Simulation summary

Compound, Space group, Case, Functional, Remark, Result, experiment
Li5Cl4Br, I4/mmm, -, DFT-PBEsol, -, lattice parameter a 3.642 Å; lattice parameter c 25.66 Å; crystallographic density Dx 2.503 g/cm^3; mean nearest-neighbor separation 2.505 Å; minimum first-shell distance around Li 2.472 Å; longest Li bond length in the first coordination shell 2.694 Å, -
GeSi2N4, R3m, -, DFT-PBE, -, lattice parameter a 5.620 Å; lattice parameter c 13.84 Å; crystallographic density Dx 4.864 g/cm^3; mean nearest-neighbor separation 1.859 Å; minimum first-shell distance around Si 1.806 Å; longest Si bond length in the first coordination shell 1.944 Å, -
CuAlTe2, Amm2, -, rev-vdW-DF2, -, lattice parameter a 3.801 Å; b-axis lattice constant 3.791 Å; lattice parameter c 13.97 Å; crystallographic density Dx 5.705 g/cm^3; mean nearest-neighbor separation 2.711 Å, "CuAlTe2 (chalcopyrite, I-42d): density = 5.47 g/cm³ (298 K)"
GeSi3, Cm, uniaxially strained by -0.5% along [100], DFT-PBEsol, -, lattice parameter a 20.08 Å; b-axis lattice constant 3.898 Å; lattice parameter c 6.727 Å; crystallographic density Dx 3.145 g/cm^3; mean nearest-neighbor separation 2.359 Å; minimum first-shell distance around Si 2.342 Å, -
Ag3SnP7, P2_1/m, +2% (001) biaxial strain, DFT (r2SCAN), -, lattice parameter a 6.505 Å; b-axis lattice constant 11.36 Å; lattice parameter c 6.496 Å; crystallographic density Dx 4.818 g/cm^3; mean nearest-neighbor separation 2.322 Å; minimum first-shell distance around Sn 2.652 Å, "Ag3SnP7 (P21/m): a = 6.36, b = 11.071, c = 6.518 Å (diffraction structure determination, on the paper's own axes)"
antiperovskite La3InN, -, -, DFT (r2SCAN), -, lattice parameter a 5.138 Å; crystallographic density Dx 6.679 g/cm^3; mean nearest-neighbor separation 2.782 Å; minimum first-shell distance around In 3.633 Å; longest In bond length in the first coordination shell 3.633 Å, "a = 5.128 Å (diffraction), density = 6.821 g/cm³ (cubic, calculated from X-ray lattice parameter)"
TaNbV2N4, Pm, -, DFT-PBE, -, lattice parameter a 7.437 Å; b-axis lattice constant 2.872 Å; lattice parameter c 7.438 Å; crystallographic density Dx 9.082 g/cm^3; mean nearest-neighbor separation 2.112 Å; conventional-cell β 96.43 degrees, -
TiRuNi2Si8, Cmmm, under 16 GPa, DFT-PBEsol, -, lattice parameter a 6.744 Å; b-axis lattice constant 12.81 Å; lattice parameter c 3.591 Å; crystallographic density Dx 5.258 g/cm^3; mean nearest-neighbor separation 2.299 Å; minimum first-shell distance around Ti 2.481 Å, -
TiReS2Se2, -, sheet, DFT-PBEsol, -, lattice parameter a 3.221 Å; b-axis lattice constant 5.670 Å; mean nearest-neighbor separation 2.411 Å; z_max − z_min of the atomic positions 3.197 Å, -
CoNbSe4, P-6m2, -1% (0001) biaxial strain, rev-vdW-DF2, -, lattice parameter a 3.398 Å; lattice parameter c 11.62 Å; crystallographic density Dx 6.681 g/cm^3; mean nearest-neighbor separation 2.489 Å; minimum first-shell distance around Co 2.383 Å; longest Co bond length in the first coordination shell 2.383 Å, -
Sn3Si3C2Ge4, Pmm2, -1% biaxial strain in the (100) plane, DFT (r2SCAN), -, lattice parameter a 3.824 Å; b-axis lattice constant 3.839 Å; lattice parameter c 16.19 Å; crystallographic density Dx 5.275 g/cm^3; mean nearest-neighbor separation 2.300 Å; minimum first-shell distance around Ge 2.358 Å, -
Li2IrFeO4, R-3m, under 3 GPa, DFT-PBE, "doubtful: the run may have ended in a false, metastable or unconverged electronic or spin state", lattice parameter a 2.996 Å; lattice parameter c 28.37 Å; crystallographic density Dx 7.364 g/cm^3; mean nearest-neighbor separation 2.064 Å; minimum first-shell distance around Fe 2.017 Å; longest Fe bond length in the first coordination shell 2.017 Å, -
SnSSe, -, two-dimensional (2D) nanosheet, DFT (r2SCAN), -, lattice parameter a 3.754 Å; mean nearest-neighbor separation 2.632 Å; z_max − z_min of the atomic positions 3.036 Å; minimum first-shell distance around S 2.603 Å; longest S bond length in the first coordination shell 2.603 Å, -
HfNb3O8, Immm, +2.4% (010) biaxial strain, DFT (r2SCAN), -, lattice parameter a 6.201 Å; b-axis lattice constant 6.732 Å; lattice parameter c 7.133 Å; crystallographic density Dx 6.527 g/cm^3; mean nearest-neighbor separation 2.043 Å; minimum first-shell distance around O 2.004 Å, -
SiGe, Pmma, -, DFT-PBE, -, lattice parameter a 3.956 Å; b-axis lattice constant 3.962 Å; lattice parameter c 5.597 Å; crystallographic density Dx 3.812 g/cm^3; mean nearest-neighbor separation 2.405 Å; closest interatomic contact involving silicon 2.385 Å, -
Pd5AlI2, -, two-dimensional (2D) nanosheet, DFT-PBEsol, -, lattice parameter a 4.020 Å; mean nearest-neighbor separation 2.679 Å; z_max − z_min of the atomic positions 7.157 Å; minimum first-shell distance around Pd 2.667 Å; longest Pd bond length in the first coordination shell 2.843 Å, -
InGa2BN4, Cm, -, DFT-PBEsol, -, lattice parameter a 11.46 Å; b-axis lattice constant 3.106 Å; lattice parameter c 5.415 Å; crystallographic density Dx 6.163 g/cm^3; mean nearest-neighbor separation 1.774 Å; conventional-cell β 116.1 degrees, -
layered perovskite SRO214, I4/mmm, -0.8% (001) biaxial strain, DFT-PBE, -, lattice parameter a 3.851 Å; lattice parameter c 12.99 Å; crystallographic density Dx 5.868 g/cm^3; mean nearest-neighbor separation 2.131 Å; minimum first-shell distance around Ru 1.925 Å; longest Ru bond length in the first coordination shell 2.107 Å, "unstrained Sr2RuO4 (I4/mmm): a = 3.864, c = 12.716 Å (diffraction); unstrained Sr2RuO4 (K2NiF4 type, I4/mmm): density = 5.911 g/cm³"
lanthanum copper oxysulfide (LaCuOS), P4/nmm, -, DFT-PBEsol, -, lattice parameter a 3.936 Å; lattice parameter c 8.380 Å; crystallographic density Dx 6.408 g/cm^3; mean nearest-neighbor separation 2.360 Å, "a = 3.994, c = 8.521 Å, density = 6.14 g/cm³ (measured density)"
Fe2CoNi, P4/mmm, -, DFT (LDA), -, lattice parameter a 2.414 Å; lattice parameter c 6.888 Å; crystallographic density Dx 9.489 g/cm^3; mean nearest-neighbor separation 2.404 Å; minimum first-shell distance around Co 2.400 Å; longest Co bond length in the first coordination shell 2.414 Å, -
Ni2InSb, P2_1, -, DFT-PBE, -, lattice parameter a 5.157 Å; b-axis lattice constant 5.069 Å; lattice parameter c 5.304 Å; crystallographic density Dx 8.546 g/cm^3; mean nearest-neighbor separation 2.600 Å; conventional-cell β 97.13 degrees, -
NbW2Mo, Pmmm, -1.5% (001) biaxial strain, DFT-PBE, -, lattice parameter a 3.154 Å; b-axis lattice constant 4.448 Å; lattice parameter c 4.613 Å; crystallographic density Dx 14.28 g/cm^3; mean nearest-neighbor separation 2.726 Å; minimum first-shell distance around Nb 2.726 Å, -
Ba3ZrHf2O9, P4/mmm, -, DFT-PBEsol, -, lattice parameter a 4.165 Å; lattice parameter c 12.50 Å; crystallographic density Dx 7.692 g/cm^3; mean nearest-neighbor separation 2.253 Å, -
SnPbO3, Amm2, -2.4% biaxial strain in the (001) plane, DFT (LDA), -, lattice parameter a 3.928 Å; b-axis lattice constant 5.582 Å; lattice parameter c 5.881 Å; crystallographic density Dx 9.631 g/cm^3; mean nearest-neighbor separation 2.067 Å; minimum first-shell distance around O 1.981 Å, unstrained SnPbO3 (phase not stated): density = 8.1 g/cm³
SrMn2Sb2, P-3m1, -, DFT-PBEsol, not the ground state; doubtful, lattice parameter a 4.237 Å, "a = 4.589, c = 7.753 Å (trigonal CaAl2Si2-type, 300 K, hexagonal setting, powder XRD)"
SrVGeO5, C2/c, -, PBE+U, -, lattice parameter a 6.877 Å; b-axis lattice constant 9.183 Å; lattice parameter c 7.200 Å; conventional-cell β 113.4 degrees, -
Sc2GaAlO6, P-6m2, under 16 GPa, DFT (LDA), -, lattice parameter a 3.162 Å; lattice parameter c 11.22 Å; crystallographic density Dx 4.831 g/cm^3; mean nearest-neighbor separation 1.878 Å; minimum first-shell distance around O 1.798 Å; longest O bond length in the first coordination shell 2.063 Å, -
HfTaNb2C4, Cmmm, under 4.5 GPa, DFT (r2SCAN), -, lattice parameter a 6.352 Å; b-axis lattice constant 8.987 Å; lattice parameter c 3.172 Å; crystallographic density Dx 10.88 g/cm^3; mean nearest-neighbor separation 2.233 Å; minimum first-shell distance around Nb 2.244 Å, -
Fe4Ni3, Immm, -2.4% (001) biaxial strain, DFT-PBEsol, -, lattice parameter a 2.418 Å; b-axis lattice constant 3.414 Å; lattice parameter c 17.84 Å; crystallographic density Dx 9.010 g/cm^3; mean nearest-neighbor separation 2.418 Å; minimum first-shell distance around Ni 2.418 Å, -
4H-carborundum, -, under 6 GPa, DFT-PBEsol, -, lattice parameter a 3.051 Å; lattice parameter c 9.988 Å; crystallographic density Dx 3.307 g/cm^3; mean nearest-neighbor separation 1.868 Å; minimum first-shell distance around Si 1.867 Å; longest Si bond length in the first coordination shell 1.878 Å, "SiC (4-layer polytype, P63mc) at ambient pressure: density = 3.21 g/cm³ (ceramic, sintered, mixed 4H/6H, powder with 0.6 wt% O); SiC (4H, P63mc) at ambient pressure: a = 3.073, c = 10.05 Å"
WMoN2, P3m1, -, DFT-PBE, -, lattice parameter a 5.732 Å; lattice parameter c 5.723 Å; crystallographic density Dx 12.55 g/cm^3; mean nearest-neighbor separation 2.161 Å, -
SnSiO4, C2, under 3 GPa, DFT-PBE, -, lattice parameter a 5.013 Å; b-axis lattice constant 9.223 Å; lattice parameter c 8.483 Å; crystallographic density Dx 3.570 g/cm^3; mean nearest-neighbor separation 1.703 Å; minimum first-shell distance around Si 1.617 Å, -